Computed values

GGA-PBE predicts that CoFe [Cmmm] has a net magnetic moment μ of 2.1 μ_B/atom. Experiment gives Fe0.5Co0.5 (Pm-3m) a saturation moment per atom of 2.42 μB (magnetization).
PBE+D3(BJ) gives V2W2SSe7 [P3m1] (on the lattice of Nb2W2SSe7) a net magnetic moment μ of 0.1 μ_B/atom.
MS2 gives Fe2PtNi5 [No. 47] a net magnetic moment μ of 1.3 μ_B/atom.
GGA-PBEsol predicts that KLaFeTaO6 [No. 99] (remark: not the ground state) has a net magnetic moment μ of 0.3 μ_B/atom.